Simulation summary

crystal  space group  system  theory  remark  result  observed
CuSnO2  P4mm  isolated sheet, 2 layers  PBE+D3(BJ)  -  average nearest-neighbor distance 2.027 Å; thickness d from the bottommost to the topmost atom 5.871 Å; average spacing between adjacent layers 4.324 Å  -
ordered Cs0.5Rb0.5H(11-20)  R-3m  11.0 Å film  PBE+D3(BJ)  -  ionization potential 2.68 eV  -
platinum  Fm-3m  -  GGA-PBEsol  -  lattice parameter along the a axis 3.917 Å; crystallographic density Dx 21.57 g cm⁻³; average nearest-neighbor distance 2.769 Å; minimum atomic pair distance r_min 2.769 Å  a = 3.924 Å (fcc), density 21.3 g/cm³ (293 K)
alpha-quartz silicon dioxide(0001)  P3221  9.1 Å film  SevenNet-l3i5 (machine-learned potential)  -  surface energy 2.19 J/m²  SiO2 (quartz, P3121): mean surface energy 0.78 J/m² (powder)
ordered Na0.25Li0.75H  Pm-3m  -  r²SCAN  -  formation energy from the elements -0.36 eV per atom  -
Sn  Fm-3m  (311) surface, 8.6 Å film  GGA-PBEsol  doubtful: the cells may differ in a second way, such as a distortion that only some of them made, so their differences needn't come from the stated change  near-Fermi-level density of states (DOS, window half-width ≈ 0.2 eV) 0.568 states/eV per atom  -
Nb4Ta2C3  P-3m1  -  SevenNet-l3i5 (machine-learned potential)  -  elastic stiffness coefficient c44 66.67 GPa; Poisson's ratio (Voigt–Reuss–Hill average) 0.326  -
ordered In0.5Al0.25Ga0.25P0.25As0.75  Pmm2  -  GGA-PBEsol  -  bulk modulus K 66 GPa  -
orthorhombic lanthanum borate  -  -  GGA-PBEsol  -  lattice parameter along the a axis 5.804 Å; unit-cell parameter b 5.087 Å; lattice parameter c 8.220 Å; crystallographic density Dx 5.411 g cm⁻³; average nearest-neighbor distance 1.586 Å; minimum atomic pair distance r_min 1.374 Å  a = 5.88, b = 5.13, c = 8.3 Å (diffraction, on the paper's own axes); LaBO3 (high-temperature monoclinic, P21/m): density 5.12 g/cm³ (X-ray density)
NiCo2Fe3  P-3m1  copper incorporated on the nickel sublattice, 1 in 6  GGA-PBE  -  lattice parameter along the a axis 4.023 Å; lattice parameter c 4.938 Å; ⟨d⟩ from the doped site to its 8 NNs 2.480 Å; per-atom volume change ΔV/V0 0.204 %  -
Co2Si  Pnma  (100) surface, 9.8 Å film  r²SCAN  doubtful  work function φ 4.44 eV  -
ordered CdSi0.5Ge0.5O3  R-3  -  MACE-MPA-0 (machine-learned potential)  -  bulk modulus K 202 GPa  -
LiMnAsO4  Pnma  -  WC  not the ground state; doubtful: it includes the strain energy of another functional's geometry  formation energy from the elements -1.51 eV per atom  -
hexagonal SnTi3(0001)  -  9.4 Å film  GGA-PBEsol  -  average nearest-neighbor distance 2.776 Å; slab thickness d between the centres of the outermost atoms 7.597 Å; minimum atomic pair distance r_min 2.737 Å  -
MgCdZnO3  Cm  (010) surface, 8.3 Å film  HSE06@PBE  -  ionization potential 7.04 eV  -
ordered InSe0.5S0.5  Pmn21  -  MACE-MPA-0+D3(BJ) (machine-learned potential)  -  wavenumber of the lowest-lying optical phonon at the Brillouin zone centre (negative if imaginary) 37.11 cm^-1  -
ordered Cs0.5K0.5MgF3  Fm-3m  -  GGA-PBEsol  -  formation energy from the elements -3.26 eV per atom  -
AlRu3  Fm-3m  neutral aluminum vacancy, 32-atom cell, Al-rich  DFT-LDA  -  energy of formation 2.98 eV  -
ordered Mg0.75Zn0.25O  C2/m  neutral zinc vacancy, 32-atom cell, from the pure elements  PBE+D3  doubtful: it includes the strain energy of another functional's geometry  energy of formation 5.69 eV  -
SnK4Te4  P-43m  neutral tellurium vacancy, 36-atom cell, from the pure elements  GGA-PBE  doubtful: it includes the strain energy of another functional's geometry  energy of formation 0.70 eV  -
manganese bismuth  P63/mmc  antimony incorporated on the bismuth sublattice, 25% Sb  DFT-LDA  -  lattice parameter along the a axis 4.073 Å; lattice parameter c 5.444 Å; ⟨d⟩ from the doped site to its 6 NNs 2.673 Å; per-atom volume change ΔV/V0 -3.981 %  -
tetragonal zirconium oxide(100)  -  5.4 Å film  vdW-DF  -  E_vac − E_CBM 2.60 eV  ZrO2 (phase not stated): electron affinity 2.4 eV
ordered In0.75Ga0.25P  P-4m2  neutral copper at an interstitial site, under +1.6% of biaxial strain in the (001) plane (on the ordered crystal's own axes), 32-atom cell, from the pure elements  PBEsol+D3  doubtful: it includes the strain energy of another functional's geometry  energy of formation 1.58 eV  -
beta-MgCl2  P-3m1  sheet, 4 layers  DFT-LDA  -  average electron effective mass 0.34 m_e  -